Computed values

Measurements on GeS (Pnma) find a volume of 20.48 Å³/atom (diffraction). We ran BEEF-vdW on α-germanium monosulfide and found that its volume is 23 Å³ per atom.
We ran PBEsol+U on MgCu2SiO3Se [Cm] and found that its calculated band gap is 1.0 eV.
As measured, unstrained Al2O3 (α, R-3c) has a band gap of 8.8 eV (300 K). We ran r²SCANh on aluminum oxide [C2/m] (constrained to the Ga2O3 lattice) and found that its calculated smallest direct gap is 5.629 eV.
When CdZn5Se3Te3 [P3m1] is calculated with PET-OMAD-S (machine-learned potential), the shear modulus (Hill average) is 21.41 GPa, the Young's modulus (Hill average) is 56.45 GPa, the elastic constant C11 is 79.16 GPa, the elastic constant C12 is 38.69 GPa, the elastic constant C13 is 32.06 GPa and the elastic constant C33 is 103.4 GPa.
We ran DFT (PBEsol) on Ga4Se7S [P1] and found that its longitudinal speed of sound in a polycrystal is 3.094 km/s, its transverse speed of sound in a polycrystal is 1.874 km/s and its elastic Debye temperature is 214.0 K.
We ran SevenNet-0 (machine-learned potential) on Pd5SnSi [P4/mmm] and found that its volume is 16 Å³ per atom.
When Pd5Sn7 [I4mm] is calculated with MN15-L, the density of states within about 0.4 eV of the Fermi level is 0.350 states/eV per atom.
When In2GaTeSe2 [P3m1] (uniaxial strain ε = -0.8% along [11-20]) is calculated with r²SCAN+D3(BJ), the lattice constant a is 4.036 Å, the lattice constant c is 25.39 Å, the density is 5.451 g/cm³, the mean distance to the nearest neighbour is 2.629 Å, the shortest distance from In to its first shell of neighbours is 2.597 Å and the longest distance from In to its first shell of neighbours is 2.787 Å.
We ran hybrid DFT (HSE06) on MnCuZn6 [P4/mmm] ((001) plane strained biaxially by -1%) and found that its calculated band gap is 0.0 eV.
We ran DFT (r2SCAN) on YHfAu4 [P4/mmm] and found that its formation energy is -0.8 eV per atom.
We ran DFT (PBEsol) on MgAgInSi [Cm] and found that its lowest optical phonon at the zone centre (negative if imaginary) is 81.23 cm⁻¹.
We ran DFT-LDA on NiAs-type AuSn (uniaxial strain ε = -0.5% along [11-20]) and found that its density of states within about 0.2 eV of the Fermi level is 0.327 states/eV per atom and its mean Fermi velocity is 11.44 10⁵ m/s.